Calculated properties

Crystal	Symmetry	System	Theory	Remark	Result	experiment
ZnSiPAs	R3m, no. 160	Bi substitutional on Zn, on 1 of 7 sublattice sites	PET-OMat-S (machine-learned potential)	doubtful: it includes the strain energy of another functional's geometry	substitution energy 1.99 eV	-
ordered In0.5Al0.5N	P3m1, no. 156	Cd substitutional on In (site 3 of 3), dopant: Cd, 16.7%	r²SCAN+D3(BJ)	doubtful: the moment doesn't fit the electron count, so bands are partly filled on this k-mesh	net spin moment of the cell 0.843 μB; largest spin moment on one atom 0.323 μB	-
CsTlP2S6	Imm2	(100) surface, 10.6 Å film	DFT-PBE	-	ionization energy 5.53 eV	-
C11b WSi2(110) surface	-	6.8 Å thick layer	DFT-PBE	-	density of states within about 0.2 eV of the Fermi level 0.697 states/eV per atom	-
PtPdSi2	P4mm, no. 99	-	DFT-PBEsol	-	density of states within about 0.4 eV of the Fermi level 0.225 states/eV per atom	-
RuTi(110) surface	Pm-3m, no. 221	12.8 Å thick layer	DFT (LDA)	-	density of states within about 0.2 eV of the Fermi level 0.613 states/eV per atom	-
Ta2W2CN3(11-20) surface	P3m1, no. 156	5.8 Å thick layer	MACE-MPA-0 (machine-learned potential)	-	surface energy 2.17 J/m²	-
Si2GeO6	C2, no. 5	-	DFT-PBEsol	doubtful	mean distance from Ge to its 4 nearest neighbours 1.741 Å	-
BaCl2	-	(10-10) slab, ≈14 Å thick, Cl → I substitution at the outermost Cl sites	PBEsol+SOC	-	calculated smallest direct gap 3.320 eV	-
orthorhombic Ta3N5(001) surface	-	10.3 Å thick layer	DFT (r2SCAN)	-	ionization energy 4.97 eV	Ta3N5 (orthorhombic, Cmcm): ionisation energy 6.2 eV (nanostructure, UPS)
ordered FeS0.5Se0.5	P4mm, no. 99	free-standing 2D crystal, 1-layer	PBE+D3(BJ)	doubtful	formation energy -0.33 eV per atom	-
Be3FeCoZn3	P-4m2, no. 115	-	DFT-PBE	-	density of states within about 0.4 eV of the Fermi level 0.483 states/eV per atom; spin polarisation near the Fermi level -10.08 %; largest spin moment on one atom 1.754 μB	-
FeCoNi	P3m1	(11-20) surface, 3.7 Å film	DFT (r2SCAN)	-	magnetic moment 1.93 μB per atom	-
ordered BiSbSe1.5Te1.5	Cm, no. 8	neutral vacant Se site (site 2 of 3), cell size N_atoms = 30	PBE+D3(BJ)	-	mean outward shift of the defect site's first shell of neighbours -0.138 Å; largest shift of a host atom 0.320 Å	-
GeS	-	Sb substitutional on Ge in a sheet, dopant: Sb, 12.5%	DFT-PBE	doubtful	work function 3.91 eV	-
CsO(010) surface	Immm, no. 71	12.7 Å thick layer	optB86b-vdW	-	calculated smallest direct gap 0.730 eV	-
chalcopyrite LiInTe2	-	-	DFT-PBEsol	-	shear modulus (Hill average) 10.32 GPa; Young's modulus (Hill average) 27.34 GPa; elastic constant C11 33.23 GPa; elastic constant C12 19.84 GPa; elastic constant C13 22.68 GPa; elastic constant C33 38.30 GPa	-
SnSTe	P3m1, no. 156	free-standing 2D crystal, 1-layer	PBE+D3(BJ)	-	mean distance to the nearest neighbour 2.729 Å; height between the outermost atoms 3.334 Å; lattice constant a 3.833 Å	-
orthorhombic MgGeN2(010) surface	-	13.3 Å thick layer	PBE0@PBE	-	calculated smallest direct gap 4.229 eV	MgGeN2 (Pna21): band gap 4.28 eV (film, optical transmittance)
Cr2SbTe	P-6m2	(11-20) surface, 8.0 Å film	HSEsol	-	magnetic moment 1.76 μB per atom	-
Ag(110) surface	-	17.6 Å thick layer	DFT (LDA)	-	density of states within about 0.2 eV of the Fermi level 0.282 states/eV per atom	-
In2NP	P3m1	(11-20) surface, 9.7 Å film	DFT-PBE	-	calculated smallest direct gap 0.417 eV	-
GaVC2(11-20) surface	R3m, no. 160	8.2 Å thick layer	DFT-PBEsol	-	calculated band gap 0.48 eV	-
ordered GeAs0.5P0.5	Cm, no. 8	free-standing 2D crystal, 1-layer	MACE-MPA-0+D3(BJ) (machine-learned potential)	-	formation energy 0.10 eV per atom	-